Computed values

Q: What does HSE06 give for theta-Al2O3 (C2/m)?
A: The computed Eg^dir is 6.92 eV.
Experiment gives Al2O3 (α, R-3c) a band gap of 8.8 eV (300 K).

Task: estimate the HSE06 result for orthorhombic O7Sr2Ta2 (Cmc21).
Answer: computed Eg^dir 4.49 eV
Experimentally, O7Sr2Ta2 (Cmcm) has a band gap of 4.6 eV.

Task: estimate the HSE06 result for monoclinic AsCdSbSn (Cc).
Answer: computed Eg^dir 0.17 eV and computed SOC-corrected band gap 0.00 eV

Q: What does HSE06 give for α-O2Te (no spin)?
A: The computed Eg^dir is 4.21 eV and the ρ_calc is 5.75 g/cm³.
Experiment gives O2Te (alpha-O2Te (paratellurite), P41212) a smallest direct gap of 3.79 eV (powder, diffuse reflectance spectroscopy). Experiment gives O2Te (paratellurite, P41212) a density of 6 g/cm³ (293 K).

Q: What does r2SCAN+U give for orthorhombic O5Sc2Ti (Cmcm)?
A: The computed Eg^dir is 3.83 eV.

Q: What does HSE06 give for monoclinic Mg3O8V2 (C2/m)?
A: The computed Eg^dir is 4.99 eV.
As measured, Mg3O8V2 (Cmce) has an optical gap of 3.85 eV (fundamental absorption boundary, optical absorption).

Task: estimate the HSE06 result for BaAg2O2 (I41/amd).
Answer: computed Eg^dir 3.06 eV

Q: What does HSE06 give for CdZn4S5 (P3m1)?
A: The computed Eg^dir is 2.59 eV, the computed SOC-corrected band gap is 2.56 eV, the ρ_calc is 4.22 g/cm³ and the E_compound − E_competing phases is 21 meV/atom.
Measurements on CdZn4S5 (alloy, F-43m) find a band gap of 3.25 eV (film, 190 nm, optical absorption).

Task: estimate the PBE0 result for monoclinic Ga2O7Si2 (P21/c).
Answer: computed Eg^dir 6.60 eV, ρ_calc 4.21 g/cm³ and E_compound − E_competing phases 41 meV/atom

Task: estimate the HSE06 result for tetragonal S4SnZn2 (I-4).
Answer: computed Eg^dir 2.61 eV

Q: What does HSE06+D3 give for orthorhombic ordered CdSe0.2S0.8 (Cmc21)?
A: The computed Eg^dir is 2.03 eV, the computed SOC-corrected band gap is 2.00 eV, the ρ_calc is 5.08 g/cm³ and the E_compound − E_competing phases is 3 meV/atom.

Q: What does HSEsol give for Ti3GeO8 (Immm)?
A: The computed Eg^dir is 3.10 eV, the ρ_calc is 4.84 g/cm³ and the E_compound − E_competing phases is 38 meV/atom.

Task: estimate the HSE06 result for tetragonal CdGeRb2Te4 (I-42m).
Answer: computed Eg^dir 1.64 eV and computed SOC-corrected band gap 1.15 eV

Q: What does HSE06+D3 give for orthorhombic CdCsSe3Y (Cmcm)?
A: The computed Eg^dir is 3.19 eV, the computed SOC-corrected band gap is 2.96 eV, the ρ_calc is 5.32 g/cm³ and the E_compound − E_competing phases is 0 meV/atom.
When it is measured, the optical gap is 2.54 eV (for light along the 11.1 Å axis, at an unstated temperature, by optical absorption, on a single crystal) and the density is 5.114 g/cm³ (orthorhombic, 153 K, calculated from X-ray cell).

Task: estimate the HSE06 result for KZnP (P63/mmc).
Answer: computed Eg^dir 1.68 eV

Task: estimate the HSE06 result for rhombohedral Br6HfMn (R3).
Answer: computed Eg^dir 3.85 eV